Simulation summary

Calculations on PbCsSb in R3m with DFT-LDA yield a bulk modulus of 24 GPa.
Calculations on MgZn2S2Se in P3m1 (on the lattice of CdZn2S2Se) with HSEsol yield a calculated smallest direct gap of 2.525 eV.
Calculations on Ni2CuSn in I4/mmm with r2SCAN meta-GGA yield a lowest optical phonon at the zone centre (negative if imaginary) of 147.1 cm⁻¹.
With DFT (PBEsol), we obtain for Hg3BeTeS3 in R3m a volume of 24.1 Å³ per atom.
With DFT-LDA, we obtain for Cd2MgZn3Se6 in P1 (on the lattice of Cd2MgZn3S6) a calculated smallest direct gap of 1.596 eV.
With r2SCAN meta-GGA, we obtain for CaMg2H6 in P4/mmm (+2.4% biaxial strain in the (110) plane, other dimensions held) (remark: without LO-TO splitting) a highest zone-center phonon frequency of 1624 cm⁻¹.
With r2SCAN meta-GGA, we obtain for Al2In3P2As3 in R3m (+0.5% biaxial strain in the (0001) plane) (remark: without LO-TO splitting) a highest zone-center phonon frequency of 434 cm⁻¹.
With HSE06 hybrid DFT, we obtain for PbGe7 in Pmm2 a formation energy of 0.10 eV per atom.
Calculations on B4 MgSe (+2.4% biaxial strain in the (10-10) plane) with r2SCAN meta-GGA yield a lowest optical phonon at the zone centre (negative if imaginary) of 60.11 cm⁻¹, a mean lattice thermal conductivity at 300 K of 25.12 W/(m K), a lattice thermal conductivity across the c axis at 300 K of 24.29 W/(m K), a lattice thermal conductivity along the c axis at 300 K of 26.77 W/(m K) and a mean lattice thermal conductivity at 300 K with a single isotope of each element of 27.71 W/(m K).
With PET-MAD-S 1.6 (machine-learned potential), we obtain for InNaS2 in R3m an elastic constant C44 of 12.59 GPa, a Poisson's ratio (Hill average) of 0.305, a longitudinal speed of sound in a polycrystal of 4.583 km/s, a transverse speed of sound in a polycrystal of 2.429 km/s and an elastic Debye temperature of 291.1 K.
Calculations on Ti2VSe4Te2 in C2/m with PBEsol+DMFT yield a largest lasting moment of a d shell in the paramagnet of 1.259 μB, a largest instantaneous moment of a d shell of 2.127 μB and a mass enhancement of the quasiparticles of 1.913.
Calculations on Zn6SeSTe4 in I222 (-2.4% biaxial strain in the (010) plane, other dimensions held) with Stillinger-Weber (force field) (remark: doubtful: it relaxed to a cell whose proportions differ from the given one's by over 8%) yield an energy relative to the unstrained cell of 17.56 meV/atom and a mean in-plane stress, positive in tension of -5.187 GPa.
With r2SCAN meta-GGA, we obtain for chalcopyrite CuInS2 in I-42d a volume of 21.2 Å³ per atom. Experimentally, it has a volume of 21.22 Å³/atom (diffraction).
Calculations on InPd7 in I4/mmm (+3% uniaxial strain along [100], other dimensions held) with r2SCAN meta-GGA yield a lowest optical phonon at the zone centre (negative if imaginary) of 85.20 cm⁻¹.
With DFT (PBEsol), we obtain for chalcopyrite ZnGeAs2 a lowest optical phonon at the zone centre (negative if imaginary) of 66.37 cm⁻¹, a mean lattice thermal conductivity at 300 K of 17.50 W/(m K), a lattice thermal conductivity across the c axis at 300 K of 17.05 W/(m K), a lattice thermal conductivity along the c axis at 300 K of 18.39 W/(m K) and a mean lattice thermal conductivity at 300 K with a single isotope of each element of 17.96 W/(m K). Experimentally, it has a thermal conductivity of 0.11 W/(cm K), or 11 W/(m K) (300 K).
With DFT-LDA, we obtain for ZnCsAs in P63/mmc an elastic Debye temperature of 232.5 K.